Calculated properties

β-Sn | r2SCAN meta-GGA | V/N 27.6 Å³ per atom [measured: volume 27.06 Å³/atom (298 K, diffraction)]
V3Mn2Ge3O in P63/mcm | r2SCAN meta-GGA | V/N 12.8 Å³ per atom
CuPdO2 in Pmmm, orthorhombic | DFT (PBE) | V/N 12.1 Å³ per atom
LaAu2Al in Cmcm, orthorhombic | DFT (PBE) | V/N 21.8 Å³ per atom
ZnFe2CrO6 in R3, rhombohedral | r2SCAN+U | V/N 10.0 Å³ per atom
BeB2 in R3m | DFT (PBE) | V/N 7.6 Å³ per atom
MgNi2F9 in P1, triclinic | r2SCAN+U | V/N 11.1 Å³ per atom
W2O3 in R-3c, rhombohedral, spin-restricted | DFT (PBE) | V/N 10.8 Å³ per atom
Nb3Co5Ga in P63/mcm | r2SCAN meta-GGA | V/N 13.5 Å³ per atom
AgScS2 in R-3m, rhombohedral | r2SCAN meta-GGA | V/N 23.0 Å³ per atom
Cs2CuAuS2 in C2/m | r2SCAN meta-GGA | V/N 33.0 Å³ per atom
Yb2U3O2N3 in I4/mmm | r2SCAN meta-GGA | V/N 14.4 Å³ per atom
Li2PdGe in F-43m, cubic | DFT (PBE) | V/N 14.0 Å³ per atom
CuZnPS4 in I-4 | r2SCAN meta-GGA | V/N 19.9 Å³ per atom
ScMgTl in P63/mmc, hexagonal | r2SCAN meta-GGA | V/N 22.3 Å³ per atom
Bi2Ge5S8 in Cm | r2SCAN+rVV10 | V/N 22.5 Å³ per atom
Mn5Ta2O12 in R-3, rhombohedral | r2SCAN meta-GGA | V/N 10.9 Å³ per atom
CsSb2F7 in C2/c, monoclinic | DFT (PBE) | V/N 20.4 Å³ per atom [measured: volume 18.57 Å³/atom (diffraction)]
T′-La2CuO4 in I4/mmm, tetragonal | r2SCAN meta-GGA | V/N 14.5 Å³ per atom [measured: La2CuO4 (Cmce): volume 13.63 Å³/atom (diffraction)]
Cr2NCl in Pna21, orthorhombic | r2SCAN meta-GGA | V/N 17.1 Å³ per atom
Sb2O5 in C2/c, no spin | r2SCAN+U | V/N 11.5 Å³ per atom [measured: Sb2O5 (C2/c): volume 11.37 Å³/atom (diffraction)]
BaTaO2N in Pmc21, orthorhombic | DFT (PBE) | V/N 14.5 Å³ per atom
La6Mg7Ag5 in P-62m, hexagonal | r2SCAN meta-GGA | V/N 26.8 Å³ per atom
RbH2SI in Pmma, orthorhombic | rev-vdW-DF2 | V/N 31.5 Å³ per atom